{"compound": "CaCu2", "space_group": "I4/mmm", "method": "PET-MAD-S 1.6 (machine-learned potential)", "Voigt–Reuss–Hill shear modulus [GPa]": 26.00, "polycrystalline Young's modulus (Hill) [GPa]": 67.68, "C11 [GPa]": 76.85, "C12 [GPa]": 55.56, "C13 [GPa]": 35.23, "C33 [GPa]": 106.1}
{"compound": "barium nitride hydride (Ba2NH)", "space_group": "R-3m", "system": "(0001) biaxial strain, ε = +1%", "method": "PBEsol", "Voigt–Reuss–Hill shear modulus [GPa]": 21.05, "polycrystalline Young's modulus (Hill) [GPa]": 52.62, "C11 [GPa]": 72.61, "C12 [GPa]": 23.43, "C13 [GPa]": 19.28}
{"compound": "AlB3N4", "space_group": "P-43m", "method": "PBEsol", "Voigt–Reuss–Hill shear modulus [GPa]": 243.9, "polycrystalline Young's modulus (Hill) [GPa]": 581.4, "C11 [GPa]": 558.0, "C12 [GPa]": 192.7, "C44 [GPa]": 296.0}
{"compound": "Rb4Cl3F", "space_group": "Pm-3m", "method": "PBEsol", "Voigt–Reuss–Hill shear modulus [GPa]": 9.14, "polycrystalline Young's modulus (Hill) [GPa]": 23.41, "maximum zone-centre phonon frequency ω_max of the modelled cell [cm^-1]": 143.7, "VRH Poisson's ratio": 0.280, "polycrystalline P-wave velocity [km s⁻¹]": 3.173, "S-wave velocity of the polycrystalline material [km s⁻¹]": 1.753}
{"compound": "ZB indium phosphide", "method": "PBEsol", "Voigt–Reuss–Hill shear modulus [GPa]": 31.92, "polycrystalline Young's modulus (Hill) [GPa]": 82.46, "C11 [GPa]": 93.02, "C12 [GPa]": 52.40, "C44 [GPa]": 43.23, "VRH Poisson's ratio": 0.292, "experimental value": "shear modulus 33 GPa, Young's modulus 95 GPa (polycrystal), C11 102.2 GPa (zinc-blende, single crystal, 298 K, average of three measurements, ultrasound velocity), C12 56.1 GPa (298 K), C44 45.6 GPa (zincblende, 300 K), Poisson's ratio 0.36"}
{"compound": "Zr", "space_group": "Fm-3m", "method": "PET-MAD-S 1.6 (machine-learned potential)", "Voigt–Reuss–Hill shear modulus [GPa]": 16.72, "polycrystalline Young's modulus (Hill) [GPa]": 46.58, "C11 [GPa]": 75.60, "C12 [GPa]": 71.01, "C44 [GPa]": 45.31, "VRH Poisson's ratio": 0.393, "experimental value": "Zr (P63/mmc): shear modulus 37.5 GPa (298 K, ultrasonic sound velocities), Young's modulus 96.5 GPa (298 K); Zr (α, hcp, P63/mmc): Poisson's ratio 0.33 (polycrystal)"}
{"compound": "GaBAsSb", "space_group": "R3m", "system": "(0001) biaxial strain, ε = +0.8%", "method": "PBEsol", "Voigt–Reuss–Hill shear modulus [GPa]": 57.24, "polycrystalline Young's modulus (Hill) [GPa]": 138.1, "C11 [GPa]": 160.4, "C12 [GPa]": 37.20, "C13 [GPa]": 31.36}
{"compound": "ordered In0.5Ga0.5P0.5As0.5", "space_group": "R3m", "method": "PET-OMAD-S (machine-learned potential)", "Voigt–Reuss–Hill shear modulus [GPa]": 32.88, "polycrystalline Young's modulus (Hill) [GPa]": 84.00, "C11 [GPa]": 114.2, "C12 [GPa]": 41.25, "C13 [GPa]": 32.10, "C33 [GPa]": 126.5}
{"compound": "NaLi2Co3O6", "space_group": "C2/m", "method": "PBEsol", "Voigt–Reuss–Hill shear modulus [GPa]": 90.88, "polycrystalline Young's modulus (Hill) [GPa]": 228.3, "maximum zone-centre phonon frequency ω_max of the modelled cell [cm^-1]": 614.1, "ΔE_mix vs. R-3m LiCoO2 and R-3m NaCoO2 [meV per atom]": 23.14, "VRH Poisson's ratio": 0.256, "polycrystalline P-wave velocity [km s⁻¹]": 7.386}
{"compound": "CsI", "space_group": "Fm-3m", "method": "PBEsol", "Voigt–Reuss–Hill shear modulus [GPa]": 4.44, "polycrystalline Young's modulus (Hill) [GPa]": 11.61, "C11 [GPa]": 24.94, "C12 [GPa]": 2.63, "C44 [GPa]": 2.12, "experimental value": "CsI (Pm-3m): shear modulus 7.2 GPa; CsI (cubic, Pm-3m): Young's modulus 18 GPa (polycrystal, 293 K)"}
{"compound": "CaCo2Ge2", "space_group": "I4/mmm", "method": "PET-OMAD-S (machine-learned potential)", "Voigt–Reuss–Hill shear modulus [GPa]": 62.90, "polycrystalline Young's modulus (Hill) [GPa]": 157.3, "C11 [GPa]": 185.8, "C12 [GPa]": 71.01, "C13 [GPa]": 69.94, "C33 [GPa]": 156.6}
{"compound": "K4H3F", "space_group": "Pm-3m", "method": "PET-OMAD-S (machine-learned potential)", "Voigt–Reuss–Hill shear modulus [GPa]": 11.72, "polycrystalline Young's modulus (Hill) [GPa]": 28.43, "maximum zone-centre phonon frequency ω_max of the modelled cell [cm^-1]": 682.0, "ΔE_mix vs. Fm-3m KF and Fm-3m KH [meV per atom]": 5.537, "VRH Poisson's ratio": 0.213, "polycrystalline P-wave velocity [km s⁻¹]": 4.255}
{"compound": "Mo2NbCN2", "space_group": "P3m1", "method": "PET-OMat-S (machine-learned potential)", "Voigt–Reuss–Hill shear modulus [GPa]": 189.4, "polycrystalline Young's modulus (Hill) [GPa]": 477.0, "C11 [GPa]": 570.3, "C12 [GPa]": 193.9, "C13 [GPa]": 182.9, "C33 [GPa]": 719.7}
{"compound": "zinc oxide (ZnO)", "space_group": "F-43m", "system": "(111) biaxial strain, ε = -3%", "method": "PBEsol", "Voigt–Reuss–Hill shear modulus [GPa]": 34.98, "polycrystalline Young's modulus (Hill) [GPa]": 98.05, "strain energy Es [meV per atom]": 17.38, "avg. in-plane stress (+ = tension) [GPa]": -7.141, "VRH Poisson's ratio": 0.401, "experimental value": "unstrained ZnO (P63mc): shear modulus 45.6 GPa (polycrystal, 298 K, density 5700 kg/m3, read from graph); unstrained ZnO (hexagonal, P63mc): Young's modulus 122 GPa (293 K, polycrystal average from single-crystal data); unstrained ZnO (zincite, P63mc): Poisson's ratio 0.357 (polycrystal, 298 K, 99% dense, ultrasonic interferometry)"}
{"compound": "HfSnC2", "space_group": "P-4m2", "method": "PET-MAD-S 1.6 (machine-learned potential)", "Voigt–Reuss–Hill shear modulus [GPa]": 54.46, "polycrystalline Young's modulus (Hill) [GPa]": 145.1, "C11 [GPa]": 256.0, "C12 [GPa]": 65.89, "C13 [GPa]": 116.6, "C33 [GPa]": 185.9}
{"compound": "B3N2P", "space_group": "I-4m2", "method": "PET-OMAD-S (machine-learned potential)", "Voigt–Reuss–Hill shear modulus [GPa]": 233.6, "polycrystalline Young's modulus (Hill) [GPa]": 539.3, "C11 [GPa]": 517.4, "C12 [GPa]": 74.07, "C13 [GPa]": 147.9, "C33 [GPa]": 583.3}
{"compound": "RuOsSi2", "space_group": "P4/mmm", "method": "PET-OMAD-S (machine-learned potential)", "Voigt–Reuss–Hill shear modulus [GPa]": 122.2, "polycrystalline Young's modulus (Hill) [GPa]": 317.8, "maximum zone-centre phonon frequency ω_max of the modelled cell [cm^-1]": 323.5, "ΔE_mix vs. Pm-3m OsSi and Pm-3m RuSi [meV per atom]": 2.395, "VRH Poisson's ratio": 0.301, "polycrystalline P-wave velocity [km s⁻¹]": 6.094}
{"compound": "HfGeN2", "space_group": "R3m", "method": "PET-OMat-S (machine-learned potential)", "remark": "doubtful: it relaxed to a cell whose proportions differ from the given one's by over 8%", "Voigt–Reuss–Hill shear modulus [GPa]": 66.44, "polycrystalline Young's modulus (Hill) [GPa]": 171.1, "C11 [GPa]": 210.2, "C12 [GPa]": 90.26, "C13 [GPa]": 89.36, "C33 [GPa]": 254.4}
{"compound": "AlBN2", "space_group": "R3m", "system": "(0001) biaxial strain, ε = -1.5%", "method": "PBEsol", "Voigt–Reuss–Hill shear modulus [GPa]": 151.9, "polycrystalline Young's modulus (Hill) [GPa]": 386.1, "C11 [GPa]": 511.6, "C12 [GPa]": 185.2, "C13 [GPa]": 106.1}
{"compound": "fluorite calcium fluoride", "system": "pressure: 8 GPa", "method": "PBEsol", "Voigt–Reuss–Hill shear modulus [GPa]": 49.00, "polycrystalline Young's modulus (Hill) [GPa]": 129.6, "C11 [GPa]": 208.6, "C12 [GPa]": 78.56, "C44 [GPa]": 40.51, "experimental value": "CaF2 (Fm-3m) at ambient pressure: Young's modulus 110 GPa, C11 171.2 GPa, C12 44.96 GPa (single crystal, 273.1 K), C44 33.8 GPa (298 K, ultrasonic pulse superposition); CaF2 (cubic, Fm-3m) at ambient pressure: shear modulus 42 GPa (polycrystal, 293 K)"}
{"compound": "MgCu2", "space_group": "Fd-3m", "method": "PET-OMAD-S (machine-learned potential)", "Voigt–Reuss–Hill shear modulus [GPa]": 44.20, "polycrystalline Young's modulus (Hill) [GPa]": 114.7, "C11 [GPa]": 138.9, "C12 [GPa]": 72.54, "C44 [GPa]": 53.54, "VRH Poisson's ratio": 0.298, "experimental value": "shear modulus 36 GPa (Voigt average from measured stiffnesses), C11 123 GPa, C12 71.7 GPa, C44 42.3 GPa"}
{"compound": "zinc metasilicate ilmenite", "method": "PBEsol", "Voigt–Reuss–Hill shear modulus [GPa]": 68.85, "polycrystalline Young's modulus (Hill) [GPa]": 185.9, "C11 [GPa]": 431.5, "C12 [GPa]": 163.1, "C13 [GPa]": 99.76}
{"compound": "YZr3B8", "space_group": "P6/mmm", "method": "PET-OMAD-S (machine-learned potential)", "Voigt–Reuss–Hill shear modulus [GPa]": 193.9, "polycrystalline Young's modulus (Hill) [GPa]": 445.2, "C11 [GPa]": 481.8, "C12 [GPa]": 53.17, "C13 [GPa]": 113.7, "C33 [GPa]": 375.0}
{"compound": "zincblende mercury telluride", "system": "pressure: 8 GPa", "method": "PBEsol", "Voigt–Reuss–Hill shear modulus [GPa]": 9.40, "polycrystalline Young's modulus (Hill) [GPa]": 27.12, "C11 [GPa]": 86.06, "C12 [GPa]": 77.02, "C44 [GPa]": 15.26, "VRH Poisson's ratio": 0.444, "experimental value": "HgTe (F-43m) at ambient pressure: shear modulus 14.7 GPa, Young's modulus 39.4 GPa (290 K, Hill average from single-crystal stiffnesses), C44 20.4 GPa (single crystal, 290 K), Poisson's ratio 0.344 (isotropic average of measured elastic constants); HgTe (zincblende, F-43m) at ambient pressure: C11 54.8 GPa (290 K), C12 38.1 GPa (290 K)"}
{"compound": "Ir2RhPt", "space_group": "P4mm", "method": "PET-MAD-S 1.6 (machine-learned potential)", "Voigt–Reuss–Hill shear modulus [GPa]": 145.1, "polycrystalline Young's modulus (Hill) [GPa]": 366.6, "C11 [GPa]": 473.7, "C12 [GPa]": 133.3, "C13 [GPa]": 174.6, "C33 [GPa]": 415.4}
{"compound": "alpha-LiFeO2-type lithium indium oxide", "method": "PBEsol", "Voigt–Reuss–Hill shear modulus [GPa]": 57.32, "polycrystalline Young's modulus (Hill) [GPa]": 145.0, "C11 [GPa]": 215.7, "C12 [GPa]": 120.7, "C13 [GPa]": 72.39}
{"compound": "TaNbSi", "space_group": "P3m1", "method": "MACE-MPA-0 (machine-learned potential)", "Voigt–Reuss–Hill shear modulus [GPa]": 26.71, "polycrystalline Young's modulus (Hill) [GPa]": 75.61, "C11 [GPa]": 170.9, "C12 [GPa]": 110.8, "C13 [GPa]": 156.3, "C33 [GPa]": 259.8}
{"compound": "CuWMoAl", "space_group": "F-43m", "method": "EAM (force field)", "Voigt–Reuss–Hill shear modulus [GPa]": 45.41, "polycrystalline Young's modulus (Hill) [GPa]": 122.7, "C11 [GPa]": 175.7, "C12 [GPa]": 118.0, "C44 [GPa]": 61.58, "VRH Poisson's ratio": 0.351}
{"compound": "BeZnS2", "space_group": "P3m1", "system": "(0001) biaxial strain, ε = -3%", "method": "PBEsol", "Voigt–Reuss–Hill shear modulus [GPa]": 46.87, "polycrystalline Young's modulus (Hill) [GPa]": 121.8, "C11 [GPa]": 164.6, "C12 [GPa]": 72.23, "C13 [GPa]": 55.35}
{"compound": "NaInSe2", "space_group": "R-3m", "method": "PBEsol", "Voigt–Reuss–Hill shear modulus [GPa]": 25.11, "polycrystalline Young's modulus (Hill) [GPa]": 62.82, "C11 [GPa]": 88.16, "C12 [GPa]": 29.82, "C13 [GPa]": 22.23}
{"compound": "ScInN2", "space_group": "P-4m2", "system": "-1% biaxial strain in the (001) plane", "method": "PBEsol", "Voigt–Reuss–Hill shear modulus [GPa]": 42.86, "polycrystalline Young's modulus (Hill) [GPa]": 117.1, "C11 [GPa]": 238.1, "C12 [GPa]": 75.61, "C13 [GPa]": 125.3}
{"compound": "rocksalt thallium chloride", "space_group": "Fm-3m", "method": "PBE", "Voigt–Reuss–Hill shear modulus [GPa]": 7.07, "polycrystalline Young's modulus (Hill) [GPa]": 18.77, "C11 [GPa]": 36.47, "C12 [GPa]": 8.89, "C44 [GPa]": 4.37, "experimental value": "TlCl (Pm-3m): shear modulus 9 GPa, Young's modulus 24 GPa"}